Simulation summary

| crystal | symmetry | case | theory | result | observed |
|---|---|---|---|---|---|
| PtCoF6 | R-3 | - | DFT (r2SCAN) | atomic volume 12 Å^3/atom | volume = 12.46 Å³/atom (diffraction) |
| Al3GaP3As | Amm2 | Ga_As (q = 0), 32 atoms per supercell | DFT (r2SCAN) | average nearest-neighbor outward relaxation at the defect site 0.042 Å; maximum displacement of a host atom from its unrelaxed position 0.093 Å | - |